Simulation summary

Experiment gives unstrained BaGa2H2 (P-3m1) a volume of 17.40 Å³/atom (diffraction). BaGa2H2 (P-3m1) (-3% uniaxial strain along [0001]) was studied in r²SCAN, where its volume equals 17.1 Å³/atom.

Within PBEsol, AuGaAl (F-43m) is found to have a volume of 18.3 Å³/atom.

Measurements on PbTiO3 (P4mm) find a volume of 12.66 Å³/atom (90 K, diffraction). Within revPBE, tetragonal PbTiO3 (P4mm) is found to have a volume of 14.7 Å³/atom.

As measured, unstrained InS (Pnnm) has a volume of 23.29 Å³/atom (diffraction). InS (indium(II) sulfide) (I4/mcm) (-0.75% uniaxial deformation along [001]) was studied in PBE, where its volume equals 26.2 Å³/atom.

Within PET-OMat-S (machine-learned potential), La2ScAlO6 (R-3) is found to have a volume of 12.3 Å³/atom.

In2Ga3Sb5 (R3m) (biaxial ε∥ = +1%, (0001) plane) was studied in SevenNet-l3i5 (machine-learned potential), where its volume equals 33.1 Å³/atom.

As measured, VIr (P4/mmm) has a volume of 13.79 Å³/atom (diffraction). Within PBEsol, L10 VIr (P4/mmm) is found to have a volume of 13.5 Å³/atom.

Within PBEsol, Hg2SeS (P-4m2) is found to have a volume of 27.2 Å³/atom.

Mg2CdZnTe4 (Cm) was studied in PBE, where its volume equals 33.6 Å³/atom.

InGaSb2 (C222) was studied in SevenNet-0 (machine-learned potential), where its volume equals 26.5 Å³/atom.

Within PBE, Ta6C2N (P312) (biaxial ε∥ = -0.75%, (0001) plane) is found to have a volume of 13.6 Å³/atom.

In3AlN4 (Pm) was studied in PET-OMat-S (machine-learned potential), where its volume equals 14.6 Å³/atom.